Simulation summary

barium copper nickel germanide (Ba2CuNiGe6) [Amm2] | SG4 | average volume per atom: 20.0 Å3/atom
CaMgSi2N4 [I-4] | SevenNet-0 (machine-learned potential) | average volume per atom: 11.6 Å3/atom
TaNi3 [Pm-3n] | r²SCAN+rVV10 | average volume per atom: 12.1 Å3/atom; vs lab value: TaNi3 (Pmmn): volume = 12.34 Å³/atom (diffraction)
TiAuAl [Immm] | GGA-PBEsol | average volume per atom: 15.9 Å3/atom
2H-ScCuO2 [P63/mmc], uniaxial [0001] strain of +1% | rigid-ion Morse (force field) | average volume per atom: 12.8 Å3/atom; vs lab value: unstrained ScCuO2 (P63/mmc): volume = 12.79 Å³/atom (300 K, diffraction)
PbSi4C [Imm2], uniaxial [010] strain of -2.4% | r²SCAN+SOC | average volume per atom: 19.0 Å3/atom
Ga4N3P [P3m1] | GGA-PBEsol | average volume per atom: 13.3 Å3/atom
In2TeS4 [C2/m] | rev-vdW-DF2 | average volume per atom: 26.1 Å3/atom
cobalt aluminum germanide (CoAlGe) [P4/nmm] | PET-OMat-S (machine-learned potential) | average volume per atom: 14.3 Å3/atom
K3Ag3AsP [R3m] | r²SCAN | average volume per atom: 27.0 Å3/atom
Au2Al intermetallic [P-62m] | GGA-PBEsol | average volume per atom: 16.3 Å3/atom
Rb4Au4Se2TeS [Imm2] | PET-OMat-S (machine-learned potential) | average volume per atom: 36.4 Å3/atom
cinnabar cadmium telluride, under biaxial strain of +1.2% in the (10-10) plane | Stillinger-Weber (force field) | average volume per atom: 32.9 Å3/atom; vs lab value: unstrained CdTe (F-43m): volume = 34.01 Å³/atom (diffraction)
Ba3BeN2O [P4/mmm] | HSE | average volume per atom: 20.5 Å3/atom
BaSrPdAl intermetallic [R3m] | GGA-PBEsol | average volume per atom: 34.9 Å3/atom
ordered Mg0.75Zn0.25O [C2/m], at 6 GPa | PET-OMat-S (machine-learned potential) | average volume per atom: 9.4 Å3/atom